First-principles data

hexagonal Mg3BN3 [P63/mmc]; DFT (r2SCAN); net magnetic moment 0.00 μB/atom
cubic IrSbP [P213]; r2SCAN+rVV10; density 10.39 g/cm³; energy above competing phases 218 meV/atom; cohesive energy 5.04 eV/atom; states at Fermi level 0.49 per eV per atom
rock-salt SnSe [Fm-3m]; r2SCAN+rVV10; formation energy -0.44 eV/atom; vs lab value: SnSe (Pnma): formation enthalpy = -83.27 kJ/mol (298 K, Knudsen effusion mass spectrometry)
tetragonal Cs2TaNiAs2 [P-4m2]; r2SCAN+rVV10; largest atomic moment 0.09 μB; magnetisation 0.04 T; size of the spin polarisation at Fermi level 2 %